With MACE-MPA-0 (machine-learned potential), we obtain for In5Al2P2As5 (R3m) (+2% uniaxial strain along [0001], other dimensions held) a strain energy of 3.630 meV per atom and a uniaxial stress (tension positive) of 2.127 GPa.

With GLLB-SC, we obtain for tetragonal PbTiO3 (+2% biaxial strain in the (001) plane) a calculated Eg (direct) of 3.336 eV.

Calculations on In4Al2As5Sb (Cm) (+2% biaxial strain in the (100) plane) with r²SCAN yield a calculated Eg (direct) of 0.405 eV.

When CoPd (alloy, Fm-3m) is measured, the saturation moment per atom is 1.165 μB (magnetic induction). Calculations on CoPd (R-3m) with r²SCAN yield a net magnetization of 1.11 μ_B/atom.